Calculated properties

DFT (PBEsol) gives Gd2Pd6In (space group P-3m1) (-1.5% uniaxial strain along [0001]) a spin polarization near the Fermi level of -2.73 %, a max. atomic spin moment m_s of 6.976 μB, an E(ε) − E(0) of 1.001 meV per atom and a uniaxial stress (+ tensile, − compressive) of -1.173 GPa. DFT (PBEsol) gives AlFe₆Ir (space group R3̄m, #166) a spin polarization near the Fermi level of -22.81 %, a Hill-averaged shear modulus G_H of 82.78 GPa, a Hill Young's modulus E_H of 218.4 GPa, a C11 of 361.0 GPa, a C12 of 143.4 GPa and a C13 of 101.4 GPa. HSE06 hybrid DFT predicts that CoSn (space group Pm3̄m, #221) (with the lattice vectors of CoAl) (remark: doubtful) has a spin polarization near the Fermi level of -76.99 % and a max. atomic spin moment m_s of 0.900 μB. SOGGA11 predicts that Au₃Mn₂Ni₃ (space group Pmmm, #47) (remark: doubtful) has a spin polarization near the Fermi level of 21.04 %. DFT (PBEsol) predicts that As₃FeLa₂Rh₄ (space group P4̄m2, #115) (remark: doubtful) has a spin polarization near the Fermi level of -8.57 % and a max. atomic spin moment m_s of 2.707 μB. OFR2 gives CaLa₂O₆Rh (space group R3̄, #148) ((0001) plane strained biaxially by -0.75%) a spin polarization near the Fermi level of -92.23 % and a max. atomic spin moment m_s of 0.606 μB. r2SCAN meta-GGA gives Ni₃Se₄V (space group Ima2, #46) (remark: doubtful) a spin polarization near the Fermi level of -19.35 % and a max. atomic spin moment m_s of 1.459 μB. vdW-DF predicts that NbO₆Sr₂V (space group C2/m, #12) (FM) (remark: doubtful) has a spin polarization near the Fermi level of 82.59 % and a max. atomic spin moment m_s of 1.630 μB. rVV10 predicts that CdI2-type FeBr2 (space group P-3m1) (spins up-up-down) has a spin polarization near the Fermi level of -28.24 % and a max. atomic spin moment m_s of 3.413 μB. When FeBr2 (CdI2-type, P-3m1) is measured, the ordered moment is 4.4 μB (for Fe). r2SCAN meta-GGA predicts that Au₃Co (space group Pm3̄m, #221) (with the lattice vectors of CoPt₃) (remark: doubtful) has a spin polarization near the Fermi level of -31.28 %. DFT (PBEsol) predicts that Al₂Fe₆O (space group Fm3̄m, #225) (spin-parallel state) (remark: doubtful) has a spin polarization near the Fermi level of -32.05 %. DFT (PBEsol) gives Hf4Mn (space group Ibam) (+1% biaxial strain in the (001) plane, other dimensions held) a spin polarization near the Fermi level of -6.80 %, an E(ε) − E(0) of 3.063 meV per atom and an average in-plane normal stress (+ tensile, − compressive) of 2.528 GPa. v2-sregTM predicts that AgNi2VS4 (space group P-42m) (-1% biaxial strain in the (001) plane) has a spin polarization near the Fermi level of -81.81 % and a max. atomic spin moment m_s of 0.625 μB. DFT (PBEsol) predicts that CoF₆Ir (space group P3, #143) has a spin polarization near the Fermi level of -52.10 % and a max. atomic spin moment m_s of 2.647 μB. DFT (PBEsol) gives ClFe₃O₈Pb₄ (space group P4/mmm, #123) (P = 12 GPa) a spin polarization near the Fermi level of -65.57 % and a max. atomic spin moment m_s of 3.228 μB. Experimentally, ClFe3O8Pb4 (P4/mmm) has an ordered moment of 3.94 μB (for Fe, at 10 K, by neutron diffraction, on a powder). DFT (PBEsol) gives CoFeMn₂ (space group Pmmm, #47) (with the lattice vectors of FeCoPt₂) (remark: doubtful) a spin polarization near the Fermi level of -11.09 % and a max. atomic spin moment m_s of 3.061 μB.